[r²SCAN] Na4BaSr3As4 (space group P-43m): mean atomic volume = 32.0 Å^3/atom
[GGA-PBEsol] Ba5P4 (space group Cmce), +1.5% biaxial strain in the (001) plane (remark: without LO-TO splitting): top zone-centre optical mode = 368 1/cm
[GGA-PBEsol] Ga3AlP3Sb (space group Amm2): longitudinal wave speed c_L in a polycrystal = 5.610 km/s, transverse acoustic velocity v_T in polycrystalline form = 3.220 km/s, Debye temperature (elastic) = 379.2 K
[GGA-PBEsol] chalcostibite copper antimony disulphide (space group Pnma), +1% uniaxial strain along [001]: lowest Γ-point phonon frequency excluding acoustic modes (imaginary reported as negative) = 31.35 1/cm, average κ_L at 300 K = 3.257 W/m-K, directionally averaged lattice thermal conductivity at 300 K without isotope scattering = 3.269 W/m-K; vs expt.: unstrained CuSbS2 (Pnma): thermal conductivity = 1.5 W/(m K) (300 K)
[GGA-PBEsol] Hf5Al (space group Cmmm): bulk modulus K = 113 GPa
[GGA-PBEsol] TaNiPtZn (space group F222): mean atomic volume = 14.1 Å^3/atom
[r²SCAN] RbLi2InBr5Cl (space group P1), at 4 GPa: mean atomic volume = 26.7 Å^3/atom
[DFT-LDA] cubic rubidium calcium trichloride: computed direct band gap = 5.075 eV